Simulation summary

DFT-r2SCAN predicts that Mg4 Se5 Sn1 in Imm2, No. 44 has an enthalpy of formation of -1.18 eV per atom.

DFT-r2SCAN gives Sr3Fe2SnO9 in P-3m1 an enthalpy of formation of -2.31 eV per atom.

DFT-r2SCAN gives Al6 Co5 Pt1 in Cmmm, No. 65 a DOS near EF (about ±0.4 eV) of 0.382 states/eV per atom, a spin polarization near the Fermi level of 37.28 % and a maximum spin magnetic moment on a single atom of 0.757 μ_B.

DFT-r2SCAN predicts that the (110) surface of IrGe2 in Fm-3m (8.4 Å film) has a calculated Eg of 0.00 eV.

DFT-HSE06 predicts that tin substituting for lead in Bi1 F1 O2 Pb1 in P2_1/m, No. 11 (1/6 substitution) (remark: doubtful: it includes the strain energy of another functional's geometry) has a substitution energy E_sub of -0.17 eV.

DFT-HSE06 predicts that Pd1 Pt1 Zr6 in I4/mmm, No. 139 has a calculated Eg of 0.00 eV.

vdW-DF-C09 predicts that a (10-10)-oriented Cu1 Ge2 Mg3 Sc3 surface in P-62m, No. 189 (slab thickness = 6.0 Å) has a DOS near EF (about ±0.2 eV) of 0.553 states/eV per atom.

r²SCAN+SOC gives the (100) surface of Sc3Ir2Cu in Cmmm (6.8 Å film) a work function φ of 3.76 eV.

DFT-HSE06 gives the (001) surface of BaHfSe3 in Cmcm (10.4 Å film) an ionization potential of 5.19 eV.

DFT-HSE06 gives gold substituting for nickel (site 2 of 3) in Co1 Ni5 in Cmmm, No. 65 (1/30 substitution) (remark: doubtful: it includes the strain energy of another functional's geometry) a substitution energy E_sub of 0.89 eV.

DFT-r2SCAN predicts that C6 Ge5 Si3 in Cm, No. 8 has a DOS near EF (about ±0.4 eV) of 0.098 states/eV per atom.

DFT-PBEsol predicts that a thin film exposing the (110) face of Cs2 F6 Rb1 Sc1 (thickness ≈ 13 Å, indices referred to the ordered cell, H substituted for the outermost F) has a vertical distance between the top and bottom atoms of 12.07 Å and a distance from a substituted site to the nearest host atom in the film of 1.967 Å.

r²SCAN+D3(BJ) predicts that sodium substituting for scandium (15-fold site) in Ge3 Sc5 in P6_3/mcm, No. 193 (1/20 substitution) has a DOS near EF (about ±0.4 eV) of 0.564 states/eV per atom.

DFT-r2SCAN predicts that a (001)-oriented O1 Si1 Sr3 surface in Pnma, No. 62 (slab thickness = 3.5 Å) has a surface energy σ of 0.72 J m-2.

DFT-r2SCAN gives Ce1 Sb1 in Fm-3m, No. 225 a DOS near EF (about ±0.2 eV) of 1.101 states/eV per atom, an average electron speed at the Fermi level of 0.534 10⁵ m/s, a spin polarization near the Fermi level of 95.01 % and a maximum spin magnetic moment on a single atom of 0.973 μ_B. In experiments on Ce1 Sb1 (Fm-3m), the ordered moment is 2 μB (magnetically ordered phases, for Ce, quoted from earlier experiments).

DFT-r2SCAN predicts that a neutral silicon vacancy defect (next to 3 Mo, 5 Si and 2 Zr) in Mo1 Si6 Zr2 in C222, No. 21 (36-atom host supercell) has a mean outward relaxation of the nearest neighbours around the defect of -0.006 Å and a largest host-atom relaxation distance of 0.148 Å.